Calculations on KCl with DFT (PBEsol) yield an isotropic Poisson ratio (VRH) of 0.276, a polycrystalline longitudinal sound velocity of 4.008 km s⁻¹, a transverse wave speed cT in a polycrystalline solid of 2.229 km s⁻¹ and a θD from the mean sound velocity of 237.8 K. When KCl (Fm-3m) is measured, the Poisson's ratio is 0.29 (rocksalt), the longitudinal speed of sound is 3.926 km/s (295 K, Voigt-Reuss-Hill average of measured elastic constants), the transverse speed of sound is 2.183 km/s (rock salt, single crystal, 297 K, Hill average of single-crystal elastic constants, resonance) and the Debye temperature is 235 K (cubic).

With DFT (PBE), we obtain for trigonal TiHfS4 [P-3m1] (remark: doubtful: it includes the strain energy of another functional's geometry) a formation energy from the elements of -1.40 eV per atom.

With DFT (PBE), we obtain for rhombohedral InGaNAs [R3m] (+2.4% biaxial strain in the (0001) plane) an atomic volume of 20.3 A^3/atom.

With PET-OMat-S (machine-learned potential), we obtain for SnSi2C3 [Cm] (+0.75% biaxial strain in the (001) plane) an atomic volume of 12.5 A^3/atom.